First-principles data

Crystal  Symmetry  System  Method  Remark  Result  expt.
ordered Hf0.5Zr1.5Se3  #146  -  DFT-r2SCAN  -  density 6.514 g cm⁻³; average nearest-neighbor distance ⟨d_NN⟩ 2.711 Å; cell length a 6.530 Å; c-axis length 19.18 Å; mean Hf–neighbor distance (6 nearest neighbors) 2.707 Å; mean Zr–neighbor distance (6 nearest neighbors) 2.722 Å  -
Ca10Bi4O3 (calcium bismuth oxide)  #139  substitutional Cl impurity at the O site (Cl_{O}) (6-fold site), 1 out of 6  DFT (LDA)  doubtful  substitutional energy 3.91 eV  -
Cu2GeSeTe2  #44  -  vdW-DF-C09  doubtful: it includes the strain energy of another functional's geometry  formation enthalpy 0.02 eV/atom  -
intermetallic U2Pt2In  #136  -  DFT-PBEsol  -  cell length a 7.394 Å; c-axis length 7.495 Å; density 15.90 g cm⁻³; average nearest-neighbor distance ⟨d_NN⟩ 2.818 Å; min. internuclear distance 2.615 Å  a = 7.695, c = 7.368 Å (tetragonal Zr3Al2-type, single crystal, x-ray diffraction)
La4PSeS2  #119  -  SevenNet-l3i5 (machine-learned potential)  -  aggregate shear-wave velocity V_S 2.405 km s⁻¹; θ_D from elastic constants 267.6 K  -
Zr4C3P(11-20) surface  #166  film 5.1 angstroms in thickness  MACE-MPA-0 (machine-learned potential)  -  specific surface energy 2.62 J m-2  -
CaTaNO2  I4/mcm  (100) surface, 10.9 Å film  SOGGA  doubtful: it includes the strain energy of another functional's geometry  specific surface energy 1.27 J m-2  -
Sc3CuO  Cmcm  -  HISS  -  calculated bandgap 0.00 eV  -